Simulation summary

## monoclinic As2Se3 (P21/c), Bi substituting for Se (site 2 of 3), 1 in 24
TM results
remark: doubtful
calculated largest energy gap near the Fermi level: 0.540 eV
experiment: As2Se3 (P21/c): band gap 1.99 eV (an indirect gap, at 10 K, by electroabsorption, on a single crystal)